Simulation summary

| Crystal | Space group | Case | experiment | Functional | Remark | Highest zone-center phonon frequency [cm⁻¹] |
|---|---|---|---|---|---|---|
| hexagonal CsAgTe | No. 187 | - | - | DFT-LDA | without LO-TO splitting | 150 |
| zinc-blende MgSe | F-43m | at 1.5 GPa | - | PET-OMAD-S (machine-learned potential) | without LO-TO splitting | 280 |
| BeAg2TiO4 | I-42m | - | - | DFT (PBEsol) | without LO-TO splitting | 718 |
| rhombohedral Sn2ZrSe6 | No. 148 | -2.4% biaxial strain parallel to (0001) | - | rVV10 | without LO-TO splitting | 233 |
| Cu2GaAl2 | P-3m1 | - | - | SevenNet-l3i5 (machine-learned potential) | without LO-TO splitting | 330 |
| rhombohedral Ta2NiAl3 | No. 166 | - | - | DFT (PBEsol) | without LO-TO splitting | 554 |
| rhombohedral Cd4HgSSe4 | No. 160 | (0001) plane strained biaxially by +1.6%, remaining dimensions unchanged | - | DFT (r2SCAN) | without LO-TO splitting | 263 |
| trigonal La3O2S | No. 164 | - | - | hybrid DFT (HSE06) | without LO-TO splitting | 307 |
| hexagonal Gd2O3 | - | - | Gd2O3 (Ia-3): highest zone-centre phonon 569 cm⁻¹ (powder, Raman) | HISS | without LO-TO splitting | 494 |
| tetragonal RhPd5 | No. 123 | - | - | PET-OMat-S (machine-learned potential) | without LO-TO splitting | 216 |
| MgPt3Ag2 | P-3m1 | - | - | hybrid DFT (HSE06) | without LO-TO splitting | 260 |
| NiAs-type NbS | No. 194 | -3% biaxial strain parallel to (10-10) | - | DFT-LDA | without LO-TO splitting | 426 |
| tetragonal HfTaIn4 | No. 123 | -1% biaxial strain parallel to (001) | - | hybrid DFT (HSE06) | without LO-TO splitting | 168 |
| rhombohedral LiAu2BiCl6 | No. 148 | - | - | SevenNet-0+D3(BJ) (machine-learned potential) | without LO-TO splitting | 258 |
| orthorhombic Ca2PbSb2 | No. 71 | - | - | BEEF-vdW | without LO-TO splitting | 173 |
| B-V2O5 | - | +3% biaxial strain parallel to (010) | unstrained V2O5 (Pmmn): highest zone-centre phonon 992 cm⁻¹ (Raman spectroscopy) | DFT (PBEsol) | without LO-TO splitting | 935 |
| Pb4SSe3 | Pmmm | - | - | DFT (PBEsol) | without LO-TO splitting | 179 |
| tetragonal PbO2 | No. 87 | [110] axis strained by -4.5%, remaining dimensions unchanged | unstrained PbO2 (P42/mnm): highest zone-centre phonon 653 cm⁻¹ (Raman) | hybrid DFT (HSE06) | without LO-TO splitting | 695 |
| tetragonal AuCu2SiS4 | No. 121 | - | - | DFT (PBEsol) | without LO-TO splitting | 498 |
| tetragonal CdHg3Te4 | No. 115 | - | - | PBEsol+D3(BJ) | without LO-TO splitting | 156 |
| orthorhombic Mn2SnS4 | No. 65 | [010], [100] shear strain component = +1.5% | - | MACE-MPA-0 (machine-learned potential) | without LO-TO splitting | 282 |
| ZrMoN | P4/nmm | - | - | optB88-vdW | without LO-TO splitting | 535 |
| HfPt3S8 | P-3m1 | +1.5% biaxial strain in the (0001) plane | - | r2SCAN+D3(BJ) | without LO-TO splitting | 341 |
| orthorhombic LiO | No. 62 | - | LiO (P63/mmc): highest zone-centre phonon 790 cm⁻¹ (powder, Raman) | DFT (PBEsol) | without LO-TO splitting | 876 |